DFT (PBEsol) run on Mg₂ZrSiO₆ in No. 25 finished: calculated direct band gap = 3.216 eV
DFT (PBE) run on cadmium sulfide (CdS) in No. 186 finished: atomic volume = 25.9 Å³/atom [experiment: CdS (F-43m): volume = 24.81 Å³/atom (diffraction)]
CHGNet 0.3.0 (machine-learned potential) run on Bi₂AsSb₃Se₄Te₅, two-dimensional crystal, uniaxial strain εxx = -2.4%, x ∥ shortest lattice vector finished: E_strain = 0.933 meV per atom, uniaxial stress (tension positive) = -0.172 N/m
DFT (PBE) run on Li₂MnFeO₄ in No. 119, [110] axis strained uniaxially by -1% finished: mean density of states in a window of roughly ±0.2 eV centred on EF = 0.474 states/eV per atom, near-EF spin polarization = -45.52 %, maximum spin magnetic moment on a single atom = 3.728 μB, E_strain = 0.800 meV per atom, uniaxial stress (tension positive) = -2.238 GPa
DFT (PBEsol) run on CaBiI in No. 69, under 4 GPa pressure finished: calculated VBM–CBM gap = 0.00 eV
DFT (PBEsol) run on lithium monosilicide (LiSi) in No. 227 (remark: doubtful) finished: wavenumber of the lowest-lying optical phonon at the Brillouin zone centre (negative if imaginary) = -51.56 cm-1
WC run on lithium aluminum disulfide (LiAlS₂) in No. 156, -3% (0001) biaxial strain finished: E_strain = 13.20 meV per atom, ⟨σ∥⟩ (tension positive) = -3.542 GPa
DFT (r2SCAN) run on Ni₂PAsS₂ in No. 4, +2% (001) biaxial strain finished: mean density of states in a window of roughly ±0.4 eV centred on EF = 0.502 states/eV per atom
DFT (LDA) run on L12 FeCu3 in Pm-3m (remark: not the ground state) finished: calculated VBM–CBM gap = 0.00 eV
DFT (r2SCAN) run on PtPdSi in No. 216 finished: formation energy from the elements = -0.72 eV/atom
PET-OMAD-S (machine-learned potential) run on Sc2Cd2CP2 in P-6m2 finished: formation energy from the elements = -0.33 eV/atom
DFT (PBE) run on NbMoGe₂Si₂ in No. 6 finished: mean density of states in a window of roughly ±0.4 eV centred on EF = 0.340 states/eV per atom
TPSS run on MgAlSe2I in P2/m, +3.6% shear strain between [001] and [010] finished: calculated VBM–CBM gap = 1.26 eV
DFT (LDA) run on W₂AuAl₅ in No. 123, under 15 GPa pressure finished: atomic volume = 13.9 Å³/atom
PW91 run on La2FeVS6 in Fm-3m finished: magnetic moment per atom = 0.42 μB/atom
DFT (r2SCAN) run on Sn3Si5 in C2/c, -3.6% uniaxial strain along [100], other dimensions held finished: calculated direct band gap = 0.479 eV